Ga3AlN2P2 (space group Cm), uniaxial [010] strain of -0.75% by DFT-r2SCAN => d_max from Ga to its first coordination shell 2.318 Å, mean transverse strain ε_trans 0.173 %
ordered HgS0.5Se0.5 (space group P-4m2) by DFT (LDA) (remark: doubtful: it includes the strain energy of another functional's geometry) => E_form -0.2 eV/atom
ordered BaSe0.25Te0.75 (space group Pmmm) by DFT-PBEsol => ε(0) 14
BaZnSiGe2 (space group I4mm) by PET-OMat-S (machine-learned potential) (remark: without LO-TO splitting) => maximum zone-center phonon frequency (no LO-TO splitting) 265 cm⁻¹
Y2CuO2 (space group I4/mmm), keeping the Y2AuO2 lattice by DFT-r2SCAN (remark: without LO-TO splitting) => maximum zone-center phonon frequency (no LO-TO splitting) 537 cm⁻¹
ThO2 (space group Fm-3m), at 3 GPa by DFT-r2SCAN => lattice constant a 5.575 Å, density 10.12 g/cc, average nearest-neighbor distance ⟨dNN⟩ 2.414 Å, minimum first-shell distance around Th 2.414 Å, d_max from Th to its first coordination shell 2.414 Å, (V − V0)/V0 -1.438 % [experimental value: ThO2 (cubic, Fm-3m) at ambient pressure: a = 5.597 Å; ThO2 (fluorite, Fm-3m) at ambient pressure: density 10.012 g/cm³ (298 K, X-ray diffraction)]
double perovskite Cs2NaInBr6 by DFT-r2SCAN => E_form -1.8 eV/atom
Pd, biaxially strained by -0.8% in the (110) plane by PET-OMat-S (machine-learned potential) => cell volume per atom 15 Å³ per atom [experimental value: unstrained Pd (Fm-3m): volume 14.71 Å³/atom (diffraction)]
FeVF6 (space group Fm-3m) by DFT-r2SCAN (remark: not the ground state; doubtful: the cells may be in different spin or electronic states, so their differences needn't come from the stated change) => net spin moment 0.8 Bohr magnetons per atom
TbFe2B2 (space group I4/mmm) by HSE12 => cell volume per atom 12 Å³ per atom
AgZnInSe3 (space group Cm) by DFT-r2SCAN => lowest zone-center optical phonon frequency (negative if imaginary) 31.02 cm⁻¹, isotropic average of the lattice thermal conductivity tensor at room temperature 2.079 W m-1 K-1, lattice thermal conductivity (κxx + κyy + κzz)/3 at room temperature with one isotope per element 2.092 W m-1 K-1
B2 RhAl (space group Pm-3m), uniaxial [110] strain of +1% by DFT-PBEsol => lowest zone-center optical phonon frequency (negative if imaginary) 277.1 cm⁻¹
CsAuCuTe2 (space group Cmme) by MACE-MPA-0 (machine-learned potential) => E_form -0.4 eV/atom
BiSBr (space group P21/m), ε_biax = +1.6% in the (100) plane, all other strains zero by evGW@r2SCAN => theoretical bandgap energy 2.7 eV [experimental value: unstrained BiSBr (Pnma): band gap 1.95 eV (experimental value quoted from Springer Materials)]
FeO (space group Cmc21), keeping the MnO lattice by HSE12s (remark: doubtful: it relaxed to a cell whose proportions differ from the given one's by over 8%) => theoretical bandgap energy 1.7 eV
Ba2ZnCuAl6 (space group R-3m) by r2SCAN+rVV10+SOC => E_form -0.1 eV/atom